Calculated properties

Compound & Symmetry & System & Method & Remark & Result & experiment \\
\hline
orthorhombic In$_{6}$GaPAs$_{6}$ & Imm2 & strained +3.6% in shear between [010] and [001] & PBE & - & average distance from each atom to its closest neighbor 2.612 Å; d$_{min}$(As–first shell) 2.526 Å; longest As–neighbour distance in the first coordination sphere 2.686 Å & - \\
monoclinic Ge$_{2}$N$_{2}$O & Cc & +1% [010] uniaxial strain, lateral dimensions fixed & WC & - & average electron effective mass 0.33 m₀ & - \\
tetragonal MnO & I$\bar{4}$m2 & (001) plane strained biaxially by -1.5% & SevenNet-0 (machine-learned potential) & doubtful: it relaxed to a cell whose proportions differ from the given one's by over 8% & strain energy E$_{s}$ 1.535 meV/atom; direction-averaged in-plane stress σ$_{ip}$ (positive for tension) -1.148 GPa & - \\
CuMnTiO4 & Imma & - & r2SCAN & - & total magnetic moment per atom 0.0 μB per atom & - \\
VCrN2 & P63/mmc & - & PET-OMat-S (machine-learned potential) & - & arithmetic mean of the Voigt and Reuss shear moduli 244.5 GPa; isotropic Young's modulus in the Voigt–Reuss–Hill (VRH) scheme 579.6 GPa; elastic stiffness c11 563.4 GPa; elastic stiffness c12 109.1 GPa; elastic stiffness c13 158.7 GPa; elastic stiffness c33 847.0 GPa & - \\
tetragonal WRh & P4/mmm & - & PBE & - & atomic volume 15 Å³/atom & - \\
orthorhombic Ga$_{4}$NAs$_{3}$ & Cmmm & pressure: 12 GPa & PBE & - & calculated E$_{g}$ 0.0 eV & - \\
trigonal PtCoPd & P3m1 & - & SevenNet-0 (machine-learned potential) & - & elastic stiffness c44 51.25 GPa; isotropic Poisson ratio (VRH) 0.323; polycrystalline longitudinal sound velocity 4.218 km/s; shear sound speed (polycrystalline) 2.157 km/s; elastic Debye temperature θ$_{D}$ 297.8 K & - \\
monoclinic TiMo$_{2}$NiSi$_{4}$ & Pm & -2% uniaxial deformation along [100] & SevenNet-0 (machine-learned potential) & doubtful: it relaxed to a cell whose proportions differ from the given one's by over 8% & atomic volume 14 Å³/atom & - \\
tetragonal Mn$_{6}$ZnSnC$_{2}$ & P4/mmm & - & MACE-MPA-0 (machine-learned potential) & - & frequency of the lowest Γ-point optical mode (negative values denote imaginary frequencies) 98.27 cm⁻¹ & - \\
cubic Laves phase ZrV$_{2}$ & - & (001) plane strained biaxially by +1.2% & AM05 & - & atomic volume 16 Å³/atom & unstrained ZrV2 (Fd-3m): volume = 17.15 Å³/atom (diffraction) \\
ordered Zr$_{0.5}$Ti$_{0.5}$S$_{3}$ & - & isolated sheet, biaxial strain ε$_{∥}$ = +4.5% & PBE & doubtful & CBM depth below vacuum 5.0 eV & - \\